Compound; Space group; Case; Functional; Volume [Å3/atom]; lab value
tetragonal Al2PAs; P-4m2, No. 115; -; PBE+D3(BJ); 21.5; -
beta-cristobalite silica; I-42d, No. 122; -; PET-OMAD-S (machine-learned potential); 15.2; SiO2 (P3121): volume = 12.62 Å³/atom (diffraction)
NiAs-type CuSn; P6_3/mmc, No. 194; -; DFT-PBEsol; 18.3; volume = 19.33 Å³/atom (diffraction)
hcp silver; P6_3/mmc, No. 194; biaxially strained by +1% in the (0001) plane; EAM (force field); 17.3; unstrained Ag (P63/mmc): volume = 17.81 Å³/atom (diffraction)